{"formula": "iron(III) antimonate (FeSbO4)", "case": "(110) surface slab, roughly 7 angstroms thick, using the ordered phase's crystallographic axes", "xc": "DFT-PBE", "maximum atom-resolved spin moment [μ_B]": 2.596}
{"formula": "triclinic CuMnO2 (copper manganese oxide)", "sg": "P-1", "measured": "ordered moment 3.05 μB (triclinic, magnetically ordered, powder, for Mn, earlier neutron diffraction)", "xc": "LDA+U", "maximum atom-resolved spin moment [μ_B]": 3.744}
{"formula": "hexagonal diiron phosphide", "measured": "ordered moment 0.92 μB (single crystal, for Fe, 77 K, polarized neutron diffraction at liquid-nitrogen temperature)", "xc": "WC", "maximum atom-resolved spin moment [μ_B]": 2.016}
{"formula": "4H-SiC", "sg": "P63mc", "case": "neutral C vacancy (site 2 of 2), 72-atom cell", "xc": "DFT-r2SCAN", "maximum atom-resolved spin moment [μ_B]": 0.100}
{"formula": "alpha-BFO", "measured": "ordered moment 3.75 μB (R3c, for Fe)", "xc": "AM05", "maximum atom-resolved spin moment [μ_B]": 3.490}
{"formula": "Zn18Te17Cl", "sg": "R3m", "xc": "PBE+D4+U", "remark": "doubtful", "maximum atom-resolved spin moment [μ_B]": 0.000}
{"formula": "monoclinic Zn17GaSe3S6Te9", "sg": "Cm", "xc": "DFT-r2SCAN", "remark": "doubtful: the moment doesn't fit the electron count, so bands are partly filled on this k-mesh", "maximum atom-resolved spin moment [μ_B]": 0.171}
{"formula": "H4FeMnO4", "sg": "P2/m", "case": "sheet, 2 layers", "xc": "PW91", "remark": "not the ground state", "maximum atom-resolved spin moment [μ_B]": 4.429}
{"formula": "rhombohedral copper chromium disulfide (CuCrS2)", "sg": "R3m", "measured": "ordered moment 2.37 μB (for Cr, by neutron diffraction)", "xc": "DFT-PBE", "maximum atom-resolved spin moment [μ_B]": 3.175}
{"formula": "Eu4SeS3", "sg": "Pm-3m", "xc": "DFT-PBE", "maximum atom-resolved spin moment [μ_B]": 7.054}
{"formula": "orthorhombic strontium lanthanum gallate (SrLaGaO4)", "sg": "Imm2", "case": "neutral Ga-on-Sr antisite, -1.5% biaxial strain in the (100) plane, 35-atom supercell", "xc": "DFT-PBEsol", "remark": "doubtful", "maximum atom-resolved spin moment [μ_B]": 0.368}
{"formula": "triclinic copper(II) metavanadate (CuV2O6)", "sg": "P-1", "case": "neutral O vacancy (site 3 of 3), cell size N_atoms = 36", "xc": "DFT-PBEsol", "maximum atom-resolved spin moment [μ_B]": 0.369}